First-principles data

Task: estimate the GGA-PBE result for the (110) face of tungsten (t_film = 4.5 Å).
Answer: surface energy 3.19 J/m2
As measured, W (Im-3m) has a mean surface energy of 3 J/m².

Q: What does PBE+D3(BJ) give for the (100) face of BaZnAsF [P4/nmm] (t_film = 4.2 Å) (remark: doubtful: it includes the strain energy of another functional's geometry)?
A: The surface energy is 0.77 J/m2.

Task: estimate the GGA-PBE result for Au substituting for Zn (AuZn) in zinc silicon nitride [Cm] (25% Au-doped, at a (112̄0) biaxial strain of +3% (ordered structure's axes)).
Answer: length of lattice vector a 5.482 Å, lattice parameter b 3.018 Å, lattice parameter c 5.429 Å, average distance from the dopant site to its 4 nearest neighbors 2.201 Å and volume change per atom -0.237 %

Task: estimate the GGA-PBEsol result for Hf2TiVO8 [P-1] (remark: doubtful).
Answer: near-Fermi-level density of states (DOS, window half-width ≈ 0.4 eV) 0.278 states/eV per atom and electron spin polarization in an energy window around EF 96.19 %

Task: estimate the MACE-MPA-0 (machine-learned potential) result for Co₆Ni₂Si₃Ge [Pm].
Answer: polycrystalline shear wave velocity 3.354 km s⁻¹ and Debye temperature ΘD from the average sound velocity 504.0 K

Q: What does GGA-PBEsol give for the (010) face of Rh2O3(II)-type aluminium oxide (t_film = 9.6 Å)?
A: The mean nearest-neighbour distance is 1.846 Å, the film thickness (nucleus to nucleus) is 9.171 Å and the min. internuclear distance is 1.741 Å.

Task: estimate the GGA-PBE result for the (110) face of FeCo₂Pt [Pmmm] (t_film = 8.4 Å).
Answer: net magnetization 1.67 μ_B/atom

Task: estimate the GGA-PBEsol result for N substituting for O in rutile SnO2 [P42/mnm] (1 in 16).
Answer: substitution energy 4.55 eV

Q: What does WC give for a neutral Mg vacancy defect (VMg) (site 1 of 2) in Mg₃ZnO₄ [R3̄m] (32-atom supercell) (remark: doubtful: the moment doesn't fit the electron count, so bands are partly filled on this k-mesh)?
A: The total spin moment ms of the cell is 0.789 μ_B and the maximum atom-resolved spin moment is 0.180 μ_B.

Q: What does SevenNet-0 (machine-learned potential) give for a neutral Al vacancy defect (Va_Al) (site 2 of 2) in D022 vanadium trialuminide (in the vanadium-rich limit, using a cell of 36 atoms)?
A: The energy of formation is 1.00 eV.

Task: estimate the SCAN result for Fe3Co2Ni3 [P-4m2].
Answer: near-Fermi-level density of states (DOS, window half-width ≈ 0.4 eV) 0.654 states/eV per atom, electron spin polarization in an energy window around EF -56.65 % and maximum atom-resolved spin moment 2.879 μ_B

Q: What does GGA-PBE give for the (110) face of B2 ScRu [Pm3̄m] (t_film = 18.2 Å)?
A: The surface energy is 1.87 J/m2.

Q: What does r2SCAN meta-GGA give for Ta substituting for Ti (TaTi) in tetragonal perovskite lead titanium oxide (25% Ta doping)?
A: The calculated largest Eg near the Fermi energy is 2.492 eV and the calculated occupied-unoccupied gap is 0.000 eV.

Task: estimate the MS2 result for the (0001) face of 4H-copper (t_film = 18.7 Å) (remark: doubtful: the k-mesh, or the interpolation on it, may be too coarse).
Answer: E_vac − EF 4.94 eV
In the lab, Cu (Fm-3m) shows a work function of 4.7 eV (approximate value, photoelectric).

Task: estimate the GGA-PBE result for nickel disulfide [Pnma].
Answer: near-Fermi-level density of states (DOS, window half-width ≈ 0.4 eV) 0.697 states/eV per atom

Q: What does HSE06@PBE give for the (101) face of Zn₂GeS₄ [I4̄2m] (t_film = 4.7 Å)?
A: The ionization potential is 7.09 eV.

Q: What does HSE06 hybrid DFT give for a sheet of HfS2?
A: The ionization potential is 7.59 eV.

Q: What does GGA-PBE give for the (010) surface of Hf4ZrN5 [Immm] (9.1 Å film)?
A: The surface energy is 1.52 J/m2.

Q: What does GGA-PBEsol give for RuPt₂NiAl₄ [Pmmm]?
A: The Debye temperature ΘD from the average sound velocity is 355.4 K.

Task: estimate the rVV10 result for a neutral vanadium vacancy defect (Va_V) in vanadium(III) oxide chloride [Pmmn] (biaxially strained by +1.5% in the (001) plane, cell of 24 atoms).
Answer: total spin moment ms of the cell 11 μ_B and maximum atom-resolved spin moment 1.241 μ_B

Q: What does r2SCAN+D3(BJ) give for monoclinic InSe [C2/m]?
A: The calculated lowest direct bandgap is 1.628 eV.
As measured, InSe (rhombohedral, R3m) has a smallest direct gap of 1.35 eV.

Task: estimate the GGA-PBEsol result for the (110) face of CdIn [P4/nmm] (t_film = 8.9 Å).
Answer: E_vac − EF 4.08 eV

Task: estimate the LAK result for Na₃Cl₂Br [P6̄m2].
Answer: hole effective mass (harmonic mean over directions) 1.206 m0

Q: What does WC give for YScAlN₃ [Pmmm]?
A: The calculated electronic band gap is 0.49 eV.

Task: estimate the PET-MAD-S 1.6 (machine-learned potential) result for aragonite-type lead carbonate.
Answer: volume per atom 13.6 Å³ per atom
In the lab, it shows a volume of 13.50 Å³/atom (diffraction).

Q: What does PBE+D4 give for Al2Se2ClBr [Pmm2] (under -1.2% of biaxial strain in the (001) plane (on the ordered crystal's own axes))?
A: The calculated largest Eg near the Fermi energy is 1.069 eV and the calculated occupied-unoccupied gap is 1.069 eV.

Task: estimate the r2SCAN meta-GGA result for Gd2LuScO6 [P21/c].
Answer: maximum atom-resolved spin moment 6.757 μ_B

Q: What does PBE+U give for Sr₂SbVO₆ [Fm3̄m]?
A: The calculated electronic band gap is 0.00 eV.

Task: estimate the AM05 result for a neutral Ti-on-Al antisite in Ti4GaAlC2 [P-6m2] (32-atom cell, from the pure elements) (remark: doubtful: it includes the strain energy of another functional's geometry).
Answer: energy of formation 1.25 eV

Q: What does PBE0@PBE give for the (100) face of Ga₂Al₃As₅ [Imm2] (t_film = 4.1 Å)?
A: The calculated lowest direct bandgap is 3.157 eV.

Q: What does GGA-PBE give for a neutral Si vacancy (site 5 of 7) in Ge5Si7 [Cm] (36-atom cell, Si-rich) (remark: doubtful: it includes the strain energy of another functional's geometry)?
A: The energy of formation is 2.82 eV.

Task: estimate the vdW-DF-cx result for WCu [P4/nmm].
Answer: near-Fermi-level density of states (DOS, window half-width ≈ 0.4 eV) 0.621 states/eV per atom